crystal	space group	case	functional	remark	result	observed
ordered Ge₁.₅Si₁.₅N₄	R3, no. 146	biaxially strained by +0.75% in the (0001) plane	DFT (PBEsol)	-	theoretical band gap E_g 2.85 eV	-
MnCoSi	P-62m	-	DFT (r2SCAN)	-	theoretical band gap E_g 0.00 eV	-
Fe₂YLaCSi₂	Cm, no. 8	under uniaxial strain of -2.4% in the [010] direction	WC	-	average DOS within approximately ±0.2 eV of the Fermi level 0.445 states/eV per atom	-
NiZr₂HfSi₄	Pm, no. 6	biaxially strained by -2.25% in the (010) plane	DFT (PBEsol)	-	mean atomic volume 15.7 Å³ per atom	-
In₂Ni₃Pd₂	C2/m, no. 12	[100]–[010] shear strain: +3%	vdW-DF-cx	-	average DOS within approximately ±0.2 eV of the Fermi level 0.718 states/eV per atom	-
SnIn₂ZnO₆	R3, no. 146	-	DFT (r2SCAN)	-	formation energy per atom -1.80 eV atom⁻¹	-
C₄N₅Se₃	P1̄, no. 2	biaxially strained by +1% in the (001) plane	r²SCAN+rVV10	-	elastic strain energy 0.442 meV per atom; half-trace of the in-plane stress tensor (compression negative) 0.473 GPa	-
Ag2CuInS4	I-42m	+1.6% biaxial strain in the (001) plane	DFT (PBEsol)	-	elastic strain energy 1.597 meV per atom; half-trace of the in-plane stress tensor (compression negative) 0.724 GPa	-
Li2MnGeSe4	I-42m	-	PBEsol+DMFT	-	theoretical band gap E_g 2.10 eV	-
SeOF₂	Pca2₁, no. 29	-	DFT-LDA	-	formation energy per atom -1.38 eV atom⁻¹	-
Al6AsP5	Cm	-	DFT (r2SCAN)	doubtful	electron band mass 0.32 mₑ	-
Al₇P₂BiSb₄	R3m, no. 160	-	PET-OMat-S (machine-learned potential)	-	bulk modulus 52 GPa	-
Cu₃Ni₃Hf₂	R32, no. 155	keeping the Ti₂Ni₃Cu₃ lattice	SCAN+rVV10	-	average DOS within approximately ±0.2 eV of the Fermi level 0.405 states/eV per atom	-
Al₂TeSe₄	C2/m, no. 12	-	rVV10	-	electron band mass 0.24 mₑ	-
Mg₄SrO₅	C2/m, no. 12	-	MACE-MPA-0 (machine-learned potential)	-	mean atomic volume 11.6 Å³ per atom	-
PtBaK₂O₄	I4̄m2, no. 119	biaxially strained by -1% in the (001) plane	DFT (PBEsol)	-	R(589 nm) 17.21 %; refractive index at a wavelength of 589 nm 1.409; extinction coefficient at 589 nm 1.002; refractive index at a wavelength of 193 nm 2.291; extinction coefficient at 193 nm 1.000	-
CuPd₆Nb	Amm2, no. 38	-	DFT (r2SCAN)	-	unit-cell edge length a 7.741 Å; cell length b 5.526 Å; cell length c 16.56 Å; ρ_calc 11.18 g cm⁻³; mean NN distance 2.712 Å; shortest center-to-vertex distance in the Pd coordination polyhedron 2.669 Å	-
Ag₃KRb₂Sb₂	R3̄m, no. 166	-	evGW@r²SCAN	-	theoretical band gap E_g 2.08 eV	-
Cd4Zn4Se7Te	P3m1	+4.5% shear strain between [11-20] and [0001]	BEEF-vdW	doubtful: the gap is so narrow that the bands may be crossed or inverted	theoretical band gap E_g 0.02 eV	-
Zn₃Cd₂Se₃Te₂	R3m, no. 160	-	hybrid DFT (HSE06)	-	theoretical band gap E_g 0.84 eV	-
SnPb4S3Se2	I4/mmm	-	hybrid DFT (HSE06)	-	formation energy per atom -0.53 eV atom⁻¹	-
Al₄Ni₂PtCo	I4mm, no. 107	-	DFT (r2SCAN)	-	elastic constant C33 201.8 GPa; elastic constant C44 125.0 GPa; Hill-averaged Poisson ratio 0.353; v_L (polycrystal) 5.759 km/s; aggregate shear-wave velocity V_S 2.743 km/s; Debye characteristic temperature from elastic data 397.4 K	-
Xe	P6₃/mmc, no. 194	-	DFT-LDA	-	theoretical band gap E_g 5.82 eV	Xe (Fm-3m): band gap = 9.3 eV (exciton series limit in absorption and reflection)
C₂H₇ClN₄O₄Te	P1̄, no. 2	-	rVV10	without LO-TO splitting	top zone-centre optical mode 3479 1/cm	-